Computed values

Calculations on monoclinic Zn2CdMgO4 (Pm) with RPBE yield a cell volume per atom of 13.8 A^3/atom. With SevenNet-0 (machine-learned potential), we obtain for tetragonal tungstia (P-421m) a cell volume per atom of 14.5 A^3/atom. As measured, WO3 (P21/c) has a volume of 13.24 Å³/atom (diffraction). With PET-OMat-S (machine-learned potential), we obtain for CdSnPAs (R3m) a cell volume per atom of 28.3 A^3/atom. Calculations on cubic Laves phase Al2Sc with PET-MAD-S 1.6 (machine-learned potential) yield a cell volume per atom of 17.8 A^3/atom.